Simulation summary

SrCa4O5 [C2/m] (at 600 K) was studied in r2SCAN meta-GGA, where its lattice component of thermal conductivity (κl) equals 3.8 W/(m K), its lattice thermal conductivity without isotope scattering equals 3.8 W/(m K), its lattice thermal conductivity at a grain size of 100 nm equals 3.0 W/(m K), its lattice contribution to the thermal diffusivity equals 1.4 mm²/s, its volumetric heat capacity at constant volume equals 2.75 MJ/(m³ K) and its heat-capacity-weighted mean anharmonic linewidth relative to frequency (%) equals 5.0.

KZnCrF6 [P-31c] (at 300 K) was studied in r²SCAN+U, where its lattice component of thermal conductivity (κl) equals 2.1 W/(m K), its lattice thermal conductivity without isotope scattering equals 2.1 W/(m K), its lattice thermal conductivity at a grain size of 100 nm equals 1.9 W/(m K), its lattice contribution to the thermal diffusivity equals 0.93 mm²/s, its volumetric heat capacity at constant volume equals 2.30 MJ/(m³ K) and its heat-capacity-weighted mean anharmonic linewidth relative to frequency (%) equals 3.4.

Cr1 Cu1 Mn1 S4 [Imma] (300 K) was studied in r2SCAN meta-GGA (remark: metallic, and in good metals electrons carry most of the heat; the lattice part leaves out scattering by electrons, so may be too high), where its lattice component of thermal conductivity (κl) equals 15 W/(m K), its lattice thermal conductivity without isotope scattering equals 15 W/(m K), its lattice thermal conductivity at a grain size of 100 nm equals 6.1 W/(m K), its lattice contribution to the thermal diffusivity equals 6.8 mm²/s, its volumetric heat capacity at constant volume equals 2.16 MJ/(m³ K) and its heat-capacity-weighted mean anharmonic linewidth relative to frequency (%) equals 0.98.

Within r²SCAN+rVV10, SnP2Se6 [R3] (at 600 K) is found to have a lattice thermal conductivity along the a axis of 1.4 W/(m K), a lattice thermal conductivity along the b axis of 1.4 W/(m K) and a c-axis lattice thermal conductivity of 0.42 W/(m K).

Within r²SCAN+U, Ag1 F6 Fe1 Ni1 [P-31c] (300 K) is found to have a lattice component of thermal conductivity (κl) of 2.0 W/(m K), a lattice thermal conductivity without isotope scattering of 2.0 W/(m K), a lattice thermal conductivity at a grain size of 100 nm of 1.7 W/(m K), a lattice contribution to the thermal diffusivity of 0.75 mm²/s, a volumetric heat capacity at constant volume of 2.60 MJ/(m³ K) and a heat-capacity-weighted mean anharmonic linewidth relative to frequency (%) of 3.5.

Ga1 In1 O5 Sr2 [Cmc2_1] (300 K) was studied in r2SCAN meta-GGA, where its lattice component of thermal conductivity (κl) equals 4.8 W/(m K), its lattice thermal conductivity without isotope scattering equals 4.9 W/(m K), its lattice thermal conductivity at a grain size of 100 nm equals 3.5 W/(m K), its lattice contribution to the thermal diffusivity equals 1.9 mm²/s, its volumetric heat capacity at constant volume equals 2.50 MJ/(m³ K) and its heat-capacity-weighted mean anharmonic linewidth relative to frequency (%) equals 2.1.

Within r2SCAN meta-GGA, α-cristobalite germanium dioxide [P4_12_12] (300 K) is found to have a lattice thermal conductivity along the a axis of 5.5 W/(m K), a lattice thermal conductivity along the b axis of 5.5 W/(m K) and a c-axis lattice thermal conductivity of 9.1 W/(m K). As measured, GeO2 (P42/mnm) has a thermal conductivity of 52.9 W/(m K) (film, 1100 nm, along c, 300 K, time-domain thermoreflectance).

Within r2SCAN meta-GGA, M'-lutetium tantalate [P2/c] (600 K) is found to have a lattice thermal conductivity along the a axis of 3.1 W/(m K), a lattice thermal conductivity along the b axis of 1.8 W/(m K) and a c-axis lattice thermal conductivity of 3.1 W/(m K).

AgCu4(AsO4)3 [C2/c] (at 300 K) was studied in r2SCAN meta-GGA, where its lattice thermal conductivity along the a axis equals 1.9 W/(m K), its lattice thermal conductivity along the b axis equals 1.9 W/(m K) and its c-axis lattice thermal conductivity equals 0.94 W/(m K).

Within r2SCAN meta-GGA, zirconium monosulfide (ZrS) [P4/nmm] (300 K) (remark: metallic, and in good metals electrons carry most of the heat; the lattice part leaves out scattering by electrons, so may be too high) is found to have a lattice thermal conductivity along the a axis of 8.1 W/(m K), a lattice thermal conductivity along the b axis of 8.1 W/(m K) and a c-axis lattice thermal conductivity of 1.8 W/(m K).

Within r²SCAN+U, Ni2 O6 Sr3 [R-3c] (300 K) is found to have a lattice thermal conductivity along the a axis of 4.7 W/(m K), a lattice thermal conductivity along the b axis of 4.7 W/(m K) and a c-axis lattice thermal conductivity of 5.5 W/(m K).

Within r2SCAN meta-GGA, I1 Na1 O6 Sr2 [P2_1/c] (600 K) is found to have a lattice thermal conductivity along the a axis of 1.2 W/(m K), a lattice thermal conductivity along the b axis of 1.0 W/(m K) and a c-axis lattice thermal conductivity of 1.3 W/(m K).

Within r2SCAN meta-GGA, CdGeO3 perovskite [Pnma] (at 600 K) is found to have a lattice component of thermal conductivity (κl) of 3.7 W/(m K), a lattice thermal conductivity without isotope scattering of 3.7 W/(m K), a lattice thermal conductivity at a grain size of 100 nm of 3.0 W/(m K), a lattice contribution to the thermal diffusivity of 0.98 mm²/s, a volumetric heat capacity at constant volume of 3.76 MJ/(m³ K) and a heat-capacity-weighted mean anharmonic linewidth relative to frequency (%) of 6.1.

rock-salt yttrium nitride (600 K) was studied in r2SCAN meta-GGA, where its lattice component of thermal conductivity (κl) equals 9.6 W/(m K), its lattice thermal conductivity without isotope scattering equals 9.6 W/(m K), its lattice thermal conductivity at a grain size of 100 nm equals 6.9 W/(m K), its lattice contribution to the thermal diffusivity equals 3.6 mm²/s, its volumetric heat capacity at constant volume equals 2.69 MJ/(m³ K) and its heat-capacity-weighted mean anharmonic linewidth relative to frequency (%) equals 4.1.

Ru1 Si2 [Cmce] (600 K) was studied in r2SCAN meta-GGA, where its lattice thermal conductivity along the a axis equals 10 W/(m K), its lattice thermal conductivity along the b axis equals 9.4 W/(m K) and its c-axis lattice thermal conductivity equals 8.9 W/(m K).

Within r2SCAN meta-GGA, Ag2 In2 S5 Zn1 [Cm] (300 K) is found to have a lattice thermal conductivity along the a axis of 1.1 W/(m K), a lattice thermal conductivity along the b axis of 1.8 W/(m K) and a c-axis lattice thermal conductivity of 0.93 W/(m K).

AgFeO2 [C2/c] (at 300 K) was studied in r²SCAN+U, where its lattice component of thermal conductivity (κl) equals 8.3 W/(m K), its lattice thermal conductivity without isotope scattering equals 8.3 W/(m K), its lattice thermal conductivity at a grain size of 100 nm equals 7.0 W/(m K), its lattice contribution to the thermal diffusivity equals 3.0 mm²/s, its volumetric heat capacity at constant volume equals 2.77 MJ/(m³ K) and its heat-capacity-weighted mean anharmonic linewidth relative to frequency (%) equals 3.0.

Ba1 Mn1 P2 S8 [P-3] (300 K) was studied in r2SCAN meta-GGA, where its lattice thermal conductivity along the a axis equals 1.5 W/(m K), its lattice thermal conductivity along the b axis equals 1.5 W/(m K) and its c-axis lattice thermal conductivity equals 0.88 W/(m K).

Mn2 O6 V1 [P4_2/mnm] (300 K) was studied in r²SCAN+U, where its lattice thermal conductivity along the a axis equals 22 W/(m K), its lattice thermal conductivity along the b axis equals 22 W/(m K) and its c-axis lattice thermal conductivity equals 38 W/(m K).

Within r2SCAN meta-GGA, Ag1 La1 O3 [Pbcm] (300 K) is found to have a lattice thermal conductivity along the a axis of 6.6 W/(m K), a lattice thermal conductivity along the b axis of 5.9 W/(m K) and a c-axis lattice thermal conductivity of 9.9 W/(m K).

Within r2SCAN meta-GGA, Be1 Cd1 Se2 [Pna2_1] (300 K) is found to have a lattice component of thermal conductivity (κl) of 6.6 W/(m K), a lattice thermal conductivity without isotope scattering of 6.8 W/(m K), a lattice thermal conductivity at a grain size of 100 nm of 2.6 W/(m K), a lattice contribution to the thermal diffusivity of 4.0 mm²/s, a volumetric heat capacity at constant volume of 1.66 MJ/(m³ K) and a heat-capacity-weighted mean anharmonic linewidth relative to frequency (%) of 0.95.

ordered Ge0.5Si0.5 [Pmma] (600 K) was studied in r2SCAN meta-GGA, where its lattice component of thermal conductivity (κl) equals 31 W/(m K), its lattice thermal conductivity without isotope scattering equals 33 W/(m K), its lattice thermal conductivity at a grain size of 100 nm equals 13 W/(m K), its lattice contribution to the thermal diffusivity equals 16 mm²/s, its volumetric heat capacity at constant volume equals 1.86 MJ/(m³ K) and its heat-capacity-weighted mean anharmonic linewidth relative to frequency (%) equals 0.83.

Within r2SCAN meta-GGA, Cr1 N2 Zn1 [Pna2_1] (300 K) is found to have a lattice thermal conductivity along the a axis of 32 W/(m K), a lattice thermal conductivity along the b axis of 32 W/(m K) and a c-axis lattice thermal conductivity of 31 W/(m K).

Within r²SCAN+U+rVV10, Ag1 Co1 F6 [P-1] (300 K) is found to have a lattice component of thermal conductivity (κl) of 4.1 W/(m K), a lattice thermal conductivity without isotope scattering of 4.1 W/(m K), a lattice thermal conductivity at a grain size of 100 nm of 3.3 W/(m K), a lattice contribution to the thermal diffusivity of 1.5 mm²/s, a volumetric heat capacity at constant volume of 2.76 MJ/(m³ K) and a heat-capacity-weighted mean anharmonic linewidth relative to frequency (%) of 3.4.